First-principles data

At the PBE+D3(BJ) level, ordered GaTe0.5Se0.25S0.25 (space group P3m1, trigonal) shows a lowest optical phonon at the zone centre (negative if imaginary) of 20.07 cm⁻¹.
At the PBE+U level, Na2CoS2O6 (space group C2/m, monoclinic) shows a magnetic moment of 0.00 μB/atom.
According to HSE06@PBE, Sr2SnS4 (space group Ama2, orthorhombic) (uniaxial [100] strain of +1%) has a calculated smallest direct gap of 3.551 eV.
At the DFT (PBEsol) level, ordered Sc0.5In0.5N (space group P3m1, trigonal) shows an electron effective mass of 0.20 m_e.
According to DFT (PBEsol), Ba2ZrPbO6 (space group P4/mmm) (remark: doubtful: it includes the strain energy of another functional's geometry) has a formation energy of -2.57 eV/atom.
At the DFT (PBE) level, Cs3CuF5 (space group P4/mbm, tetragonal) shows a largest spin moment on one atom of 0.672 μB.
At the optB86b-vdW level, Hf2ZrC3 (space group I4/mmm, tetragonal) shows a volume of 12.6 Å³/atom.
Experiment gives unstrained GaSe (R3m) a band gap of 2.1 eV (Photoluminescence). According to vdW-DF, gamma-gallium selenide (space group R3m, rhombohedral) (ε_biax = +1.6% in the (0001) plane) has a calculated smallest direct gap of 0.270 eV.
At the r2SCAN meta-GGA level, HfZrN2 (space group P-6m2) (+1.5% biaxial strain in the (10-10) plane) shows a density of states within about 0.2 eV of the Fermi level of 0.264 states/eV per atom.
According to r2SCAN meta-GGA, Fe3SO6 (space group R3, rhombohedral) has a volume of 11.9 Å³/atom.
At the DFT (PBEsol) level, 2H-Si0.5Ge0.5 (ε_biax = +1.2% in the (0001) plane) shows a volume of 21.9 Å³/atom.
At the DFT (PBE) level, YScInN3 (space group P3m1, trigonal) shows a calculated smallest direct gap of 2.042 eV.
According to HSE03, tetragonal PTO (space group P4mm, tetragonal) (+1.6% biaxial strain in (001), no Poisson relaxation) has a calculated band gap of 2.70 eV.
According to GLLB-SC, m-lithium zirconate (ε_biax = +3% in the (001) plane) has an electron effective mass of 0.95 m_e.
According to r2SCAN meta-GGA, ordered In0.125Al0.875 (space group R-3m, rhombohedral) has a volume of 17.3 Å³/atom.
According to DFT (PBEsol), L21 CuNi2Sn has a density of states within about 0.2 eV of the Fermi level of 0.533 states/eV per atom and a mean Fermi velocity of 6.310 10⁵ m/s.
According to DFT (PBEsol), FeVSi2 (space group P21) has a density of states within about 0.2 eV of the Fermi level of 0.826 states/eV per atom.
At the DFT (PBE) level, ordered Ga0.5Al0.5N (space group P3m1, trigonal) (ε_biax = +0.5% in the (0001) plane) shows a volume of 11.3 Å³/atom.
According to r2SCAN meta-GGA, ScPb2TaO6 (space group Pmm2) has an electron effective mass of 0.35 m_e.
At the HSE06@PBE level, SnGeO2 (space group P4/nmm) (-0.8% biaxial strain in the (001) plane) shows a calculated smallest direct gap of 2.703 eV.
At the DFT (PBE) level, WSnS3Te (space group P3m1, trigonal) shows a density of states within about 0.2 eV of the Fermi level of 0.153 states/eV per atom.
At the MACE-MPA-0 (machine-learned potential) level, MgHfTa2O8 (space group P2, monoclinic) shows a shear modulus (Hill average) of 71.26 GPa, a Young's modulus (Hill average) of 185.9 GPa, a Poisson's ratio (Hill average) of 0.304, a longitudinal speed of sound in a polycrystal of 5.609 km/s, a transverse speed of sound in a polycrystal of 2.975 km/s and an elastic Debye temperature of 433.5 K.
At the rSCAN level, HfTi2VO8 (space group Cmm2, orthorhombic) shows a magnetic moment of 0.08 μB/atom.
According to PBE+U, Eu2MnZn4 (space group P4/nmm, tetragonal) has a largest spin moment on one atom of 6.760 μB.